Simulation summary

According to vdW-DF2, rhombohedral TlBiS₂ in No. 166 has a unit-cell edge length a of 4.282 Å and a unit-cell edge length c of 22.906 Å. As measured, it has a = 4.104, c = 21.872 Å (295 K, diffraction).
At the HSEsol level, antifluorite Li2Te in Fm-3m shows a formation energy of -1.17 eV atom⁻¹. As measured, it has a formation enthalpy of -85 kcal/mol (298 K).
According to OFR2, alpha-TiAu has an average volume per atom of 16.5 Å³ per atom. When TiAu (Pm-3m) is measured, the volume is 17.23 Å³/atom (diffraction).
According to r2SCAN0, full-Heusler Rh₂MnGe has a unit-cell edge length a of 6.017 Å. Measurements on it find a = 5.993 Å (L21, 298 K).